{"formula": "AlRuTi2", "sg": "P4/mmm", "xc": "DFT-PBEsol", "K0 [GPa]": 161}
{"formula": "Al2CuRu", "sg": "P4/mmm", "xc": "PET-OMAD-S (machine-learned potential)", "lowest zone-centre optic mode frequency (negative when imaginary) [cm^-1]": 148.2}
{"formula": "AlIrRuTi", "sg": "F-43m", "xc": "PET-OMAD-S (machine-learned potential)", "remark": "without LO-TO splitting", "highest optical phonon frequency at Γ [cm^-1]": 324}
{"formula": "WNbGeSi3", "sg": "P4mm", "xc": "DFT-PBE", "atomic volume [A^3/atom]": 14.6}
{"formula": "Ni3Pb2O2", "sg": "R-3m", "xc": "DFT-PBEsol", "remark": "without LO-TO splitting", "highest optical phonon frequency at Γ [cm^-1]": 519}
{"formula": "rock-salt rubidium fluoride", "case": "under 2 GPa", "lab value": "RbF (Fm-3m) at ambient pressure: highest zone-centre phonon = 156 cm⁻¹ (far-infrared reflection)", "xc": "DFT-PBEsol", "remark": "without LO-TO splitting", "highest optical phonon frequency at Γ [cm^-1]": 172}
{"formula": "Cu2MoTi", "sg": "Pmmm", "xc": "DFT-PBEsol", "electron-phonon interaction constant lambda": 0.834, "electron MFP at room temperature [nm]": 3.207}
{"formula": "fluorite-type lanthanum dihydride", "case": "(001) biaxial strain, ε = +0.5%", "lab value": "unstrained LaH2 (fcc, Fm-3m): density = 5.14 g/cm³", "xc": "DFT-PBEsol", "D_calc [g/cm³]": 5.321, "mean NN distance [Å]": 2.426, "shortest La–neighbor distance in the first coordination shell [Å]": 2.426, "maximum distance from La to its first-shell neighbors [Å]": 2.426, "strain perpendicular to the (001) plane [%]": -0.571}
{"formula": "Au2Lu", "sg": "I4/mmm", "xc": "DFT-PBEsol", "basal-plane resistivity due to electron-phonon scattering at room temperature [μΩ-cm]": 8.403, "phonon-induced electrical resistivity in the c direction at room temperature [μΩ-cm]": 7.226, "electron-phonon interaction constant lambda": 0.173, "electron MFP at room temperature [nm]": 20.33}
{"formula": "B3 aluminium arsenide", "case": "(111) biaxial strain, ε = +1%", "lab value": "unstrained AlAs (F-43m): volume = 22.67 Å³/atom (diffraction)", "xc": "DFT-PBEsol", "atomic volume [A^3/atom]": 23.3}
{"formula": "Mg2LiP2", "sg": "I4/mmm", "xc": "rev-vdW-DF2", "atomic volume [A^3/atom]": 19.7}
{"formula": "B3 magnesium selenide", "lab value": "band gap = 4.0 eV (zincblende)", "xc": "GW (G0W0@PBE)", "theoretical smallest valence-to-conduction band gap at the same k-point [eV]": 4.139}
{"formula": "fcc elemental lead", "xc": "DFT-PBE", "remark": "doubtful", "electronic density of states near the Fermi level (within about 0.4 eV) [states/eV per atom]": 0.507}
{"formula": "Ga3AlAs4", "sg": "I-42m", "xc": "DFT-PBEsol", "electron effective mass m* [m0]": 0.05}
{"formula": "hcp La", "sg": "P63/mmc", "xc": "WC", "electronic density of states near the Fermi level (within about 0.2 eV) [states/eV per atom]": 1.883}
{"formula": "zinc-blende ZnSe", "sg": "F-43m", "lab value": "electron mass = 0.14 m_e (298 K)", "xc": "SCAN", "electron effective mass m* [m0]": 0.12}
{"formula": "TaZrC2", "sg": "P4/nmm", "case": "SL with (m, n) = (2, 2)", "xc": "DFT-PBEsol", "atomic volume [A^3/atom]": 11.8}
{"formula": "hexagonal diamond elemental silicon", "sg": "P6_3/mmc", "case": "under 8 GPa", "lab value": "Si (Fd-3m) at ambient pressure: hole mass = 0.49 m_e (300 K)", "xc": "revPBE", "directionally averaged hole effective mass (harmonic mean) [m0]": 0.276}
{"formula": "β1-AlCu3", "case": "under 10 GPa", "xc": "DFT-r2SCAN", "atomic volume [A^3/atom]": 11.4}
{"formula": "ilmenite lithium metaniobate", "lab value": "LiNbO3 (R3c): Poisson's ratio = 0.25, longitudinal speed of sound = 7340 m/s (single crystal, along transducer thickness), Debye temperature = 503 K; LiNbO3 (trigonal, R3c): transverse speed of sound = 3.777 km/s (single crystal, 293 K, Hill average of single-crystal constants, adiabatic, resonance)", "xc": "DFT-PBEsol", "single-crystal elastic constant C44 [GPa]": 21.68, "polycrystalline Poisson's ratio ν (Hill average)": 0.304, "longitudinal sound velocity vl (polycrystalline) [km/s]": 5.644, "aggregate shear-wave velocity VS [km/s]": 2.994, "elastic Debye temperature θD [K]": 447.6}
{"formula": "double perovskite Ba2CdWO6", "sg": "Fm-3m", "xc": "DFT-PBEsol", "theoretical bandgap energy [eV]": 3.04}
{"formula": "Mo3Ta", "sg": "P4/mmm", "case": "cell parameters taken from WMo3", "xc": "DFT-r2SCAN", "remark": "doubtful", "electronic density of states near the Fermi level (within about 0.2 eV) [states/eV per atom]": 0.478}
{"formula": "moissanite-6H (carborundum)", "lab value": "hole mass = 1 m_e (6H)", "xc": "DFT-PBE", "directionally averaged hole effective mass (harmonic mean) [m0]": 0.640}
{"formula": "Rb3CsF4", "sg": "Pm-3m", "xc": "PET-OMAD-S (machine-learned potential)", "isotropic shear modulus μ (Hill approximation) [GPa]": 13.50, "Young's modulus E in the Hill approximation [GPa]": 34.67, "highest phonon frequency at q = 0 for the cell used in the calculation [cm^-1]": 185.6, "mixing enthalpy with respect to Fm-3m CsF and Fm-3m RbF [meV per atom]": 10.33, "polycrystalline Poisson's ratio ν (Hill average)": 0.284, "longitudinal sound velocity vl (polycrystalline) [km/s]": 3.285}